DFT results

When NaLiAs<sub>2</sub>F<sub>12</sub> (R-3m) is calculated with PET-MAD-S 1.6 (machine-learned potential) (remark: without LO-TO splitting), the highest Γ-point phonon frequency is 753 cm-1.
We ran PBE+D3(BJ) on alpha-vanadium(V) oxide and found that its bulk modulus B is 63 GPa. When it is measured, the bulk modulus is 50 GPa.
We ran PET-OMat-S (machine-learned potential) on Ni<sub>2</sub>WSb (Fm-3m) and found that its softest optical mode frequency at q = 0 (negative if unstable) is 94.36 cm-1.
When La2GaAlS6 (P4/mmm) is calculated with MACE-MPA-0 (machine-learned potential), the enthalpy of formation is -1.25 eV per atom.
We ran GGA-PBE on cubic perovskite CsCaBr3 (Pm-3m) (at 1.5 GPa) and found that its average volume per atom is 36.0 Å³ per atom.
When a 2D sheet of NiBi<sub>2</sub>Te<sub>4</sub> is calculated with WC, the vacuum work function is 4.38 eV.
When HfSiN (Cmmm) is calculated with GGA-PBE, the average volume per atom is 13.9 Å³ per atom.
When Ga (Cmce) (+2% uniaxial strain along [010]) is calculated with DFT-LDA, the average volume per atom is 18.9 Å³ per atom. Experimentally, unstrained Ga (Cmce) has a volume of 19.47 Å³/atom (diffraction).
When wurtzite indium arsenide (under an applied pressure of 1 GPa) is calculated with PET-MAD-S 1.6 (machine-learned potential), the average volume per atom is 27.9 Å³ per atom. As measured, InAs (F-43m) at ambient pressure has a volume of 27.79 Å³/atom (diffraction).
When ZrVSi2 (Pmn21) is calculated with r²SCAN, the DOS within ~0.2 eV of E<sub>F</sub> is 0.578 states/eV per atom.
We ran PET-MAD-S 1.6 (machine-learned potential) on TiNbO<sub>4</sub> (Cmmm) (shear strain of +3.38% between the [010] and [001] directions) and found that its elastic strain energy is 4.185 meV per atom and its shear component of the stress tensor is 3.638 GPa.
When Ru<sub>2</sub>PtNi (C2/m) is calculated with GGA-PBE, the enthalpy of formation is 0.09 eV per atom.
When NaLiNb<sub>2</sub>O<sub>6</sub> (R3) (ε_[0001] = +2%, uniaxial) is calculated with GGA-PBEsol, the length of lattice vector a is 5.309 Å, the unit cell dimension c is 14.07 Å, the density is 4.520 g/cm^3, the average nearest-neighbour interatomic distance is 1.954 Å, the d<sub>min</sub>(O–first shell) is 1.881 Å and the distance from O to its farthest first-shell neighbor is 2.297 Å.
We ran GGA-PBEsol on MgCd<sub>2</sub>Zn<sub>2</sub>HgO<sub>6</sub> (Cm) and found that its length of lattice vector a is 12.38 Å, its b is 3.383 Å, its unit cell dimension c is 8.266 Å, its density is 6.661 g/cm^3, its average nearest-neighbour interatomic distance is 2.045 Å and its β angle of the conventional unit cell is 103.1 degrees.
When W<sub>6</sub>Ir<sub>5</sub>Pt (Pmm2) is calculated with GGA-PBE, the average volume per atom is 15.1 Å³ per atom.
When L10 iron platinum ((001) in-plane biaxial strain of +1.6%, no out-of-plane cell relaxation) is calculated with SevenNet-0 (machine-learned potential), the softest optical mode frequency at q = 0 (negative if unstable) is 98.79 cm-1.
We ran AM05 on Ba<sub>2</sub>ZrPbO<sub>6</sub> (I4/m) and found that its mean clamped-ion dielectric constant is 5.251, its n<sub>avg</sub> (long-wavelength limit, mean over directions) is 2.292 and its Δn (n<sub>e</sub> − n<sub>o</sub>) is 0.025.
When Al<sub>2</sub>NP (R3m) is calculated with GGA-PBEsol, the density is 2.747 g/cm^3, the average nearest-neighbour interatomic distance is 2.027 Å, the length of lattice vector a is 3.447 Å, the unit cell dimension c is 17.44 Å and the d<sub>avg</sub> (Al site to first-shell neighbours) is 2.082 Å.
When SnSi<sub>2</sub>O<sub>6</sub> (C2) is calculated with SevenNet-0 (machine-learned potential), the average volume per atom is 15.0 Å³ per atom.
When Sn<sub>2</sub>PbSi (Pmm2) is calculated with LDA (VWN), the calculated band gap is 0.00 eV.
When In<sub>2</sub>AlP<sub>2</sub>As (Imm2) is calculated with GGA-PBEsol, the length of lattice vector a is 4.112 Å, the b is 12.28 Å, the unit cell dimension c is 5.811 Å, the density is 4.454 g/cm^3 and the average nearest-neighbour interatomic distance is 2.441 Å.
We ran PBE+D3 on zinc-blende silicon carbide (+1.5% biaxial strain parallel to (111)) and found that its m<sub>e</sub>* is 0.30 mₑ. When unstrained SiC (zincblende, F-43m) is measured, the electron mass is 0.31 m_e.
We ran revPBE on MnNiAl (P6<sub>3</sub>/mmc) and found that its calculated band gap is 0.00 eV.
When Zn<sub>3</sub>S<sub>2</sub>Se (I-4m2) ((001) in-plane biaxial strain of -1.5%, no out-of-plane cell relaxation) is calculated with DFT-LDA, the m<sub>e</sub>* is 0.14 mₑ.
We ran MACE-MPA-0 (machine-learned potential) on In<sub>3</sub>PAsSb (Pm) (remark: without LO-TO splitting) and found that its highest Γ-point phonon frequency is 290 cm-1.
When BiSb (bismuth antimonide) (P2<sub>1</sub>/m) is calculated with DFT-LDA, the shear modulus (VRH average) is 23.02 GPa and the isotropic Young's modulus in the Voigt–Reuss–Hill (VRH) scheme is 58.51 GPa.
We ran HSE06@PBE on CdSnGe<sub>2</sub>O<sub>4</sub> (P4mm) (remark: doubtful: the step to a band edge, which was taken from another method's bands, may not hold here) and found that its calculated smallest direct gap is 0.287 eV.
When ScBi2FeO6 (R3) (+0.75% uniaxial strain along [0001]) is calculated with PET-OMat-S (machine-learned potential) (remark: not the ground state), the average volume per atom is 13.5 Å³ per atom.
We ran GGA-PBEsol on NbMo (R-3m) and found that its average volume per atom is 16.8 Å³ per atom.
We ran rev-vdW-DF2 on GeBi4Te7 (P-3m1) (+2.25% shear strain between [11-20] and [1-100]) and found that its harmonic mean of the directional hole effective masses is 0.085 mₑ, its elastic strain energy is 1.477 meV per atom and its shear component of the stress tensor is 0.634 GPa.
We ran GGA-PBE on GeSi<sub>5</sub>N<sub>8</sub> (R-3m) (remark: doubtful) and found that its enthalpy of formation is -0.68 eV per atom.
When Mg<sub>7</sub>PbSe<sub>6</sub>Te<sub>2</sub> (Amm2) (ε_[001] = -1.2%, uniaxial) is calculated with GGA-PBEsol, the m<sub>e</sub>* is 0.53 mₑ.